First-principles data

At the DD-r2SCANH level, a Mg_Ge center in α-PbO2-type GeO2 (space group Pbcn, No. 60) (1 in 8) shows a calculated widest band gap in the vicinity of the Fermi level of 2.571 eV, a net spin magnetisation per cell of 2 μB and a largest local spin magnetic moment μ_spin of 0.624 μB. In the lab, undoped GeO2 (rutile, P42/mnm) shows a band gap of 4.68 eV (10 K, optical absorption).

At the r²SCAN level, cubic Laves phase ZrCo2 shows a unit-cell parameter a of 6.840 Å. As measured, it has a = 6.901 Å (MgCu2 (C15) type).